DFT results

crystal	symmetry	case	theory	remark	calculated lowest direct band-gap energy E_dir [eV]	expt.
litharge (PbO)	-	2D sheet, layer number N = 1	GGA-PBE	-	2.634	bulk PbO (P4/nmm): smallest direct gap = 2.84 eV (300 K, optical absorption)
WZ InP	-	(11-20)-oriented surface, film thickness 6.3 Å	GLLB-SC	-	2.700	InP (P63mc): band gap = 1.42 eV (nanostructure, 300 K, photoluminescence)
ordered Mg0.5Zn0.5Se	P6_3mc	(10-10)-oriented surface, film thickness 3.6 Å	HSE	-	3.526	-
2H-SiC	P6_3mc	(11-20)-oriented surface, film thickness: 6.2 Å, termination: H	GGA-PBEsol	-	3.257	bulk SiC (cubic, F-43m): smallest direct gap = 6.0 eV (300 K)
cubic ZnS	-	(110)-oriented surface, film thickness 7.6 Å	PBE+D3(BJ)	-	2.482	bulk ZnS (zincblende, F-43m): band gap = 3.54 eV (300 K, direct)
ilmenite MgSnO3	-	(11-20)-oriented surface, film thickness 5.3 Å	HSE	-	3.597	-
ordered PbS0.8Se0.2	R-3m	(11-20)-oriented surface, film thickness 8.6 Å	GGA-PBE	-	1.402	-
PbZnS2	R3m	(11-20) surface, 3.9 Å film	GGA-PBEsol	-	1.933	-
Tl2O	R-3m	2D sheet, layer number N = 1	HSE03	-	1.286	-
rock-salt SnSe	Fm-3m	(001) surface, 6.0 Å film	LAK	-	1.415	bulk SnSe (orthorhombic (GeS-type, Pnma)): smallest direct gap = 1.07 eV (single crystal, 20 K, photoreflectance)
NbVO5	Cm	-	HSE	-	3.459	-
BeO	P4_2/mnm	(001)-oriented surface, film thickness 12.1 Å	RPBE+D3	-	6.099	bulk BeO (wurtzite, P63mc): band gap = 10.6 eV
CdP2SnS6	R-3	2D sheet, N = 2 layers	HSE06@PBE	-	2.446	-
ordered Sn0.25Si0.75	R3m	(11-20)-oriented surface, film thickness: 8.1 Å, termination: H	HSE06@PBE	-	1.758	-
SiO2	I-4	(110)-oriented surface, film thickness 18.8 Å	r²SCAN	-	4.342	bulk SiO2 (P42/mnm): optical gap = 8.75 eV (single crystal, 290 K, optical absorption threshold)
Cd2SnO4	Pbam	(010)-oriented surface, film thickness 5.0 Å	HSE06@PBE	-	2.229	-
BN	P-6m2	2D sheet, N = 4 layers	HSE06@PBE	-	5.811	BN (hexagonal (layered), P63/mmc): smallest direct gap = 6.42 eV (film, 300 K, photocurrent excitation spectroscopy)
La2SO6	C2/c	-	HSE06@PBE	-	7.856	band gap = 5.3 eV (monoclinic)
PbSnSSe	R3m	(11-20)-oriented surface, film thickness 4.3 Å	HSE06@PBE	-	2.095	-
ordered Sn0.5Si0.5O2	Cmmm	(010)-oriented surface, film thickness 6.4 Å	GGA-PBE	-	1.644	-
SnGeBi4Te8	Cm	-	PBE0@PBE	doubtful: the step to a band edge, which was taken from another method's bands, may not hold here	0.616	-
ordered ZnS0.6Se0.4	C2	(100)-oriented surface, film thickness 4.3 Å	DFT-LDA	-	2.143	-
GaAl2As3	-	(100)-cut slab, film thickness ~10 Å, {110}-oriented with respect to the parent cubic axes, Sb in place of the outermost As	HSE06@PBE	doubtful	1.680	-
rhombohedral LaGaO3	R-3c	(11-20) surface, 5.5 Å film	GGA-PBEsol	-	3.042	bulk LaGaO3 (orthorhombic perovskite, Pnma): band gap = 4.4 eV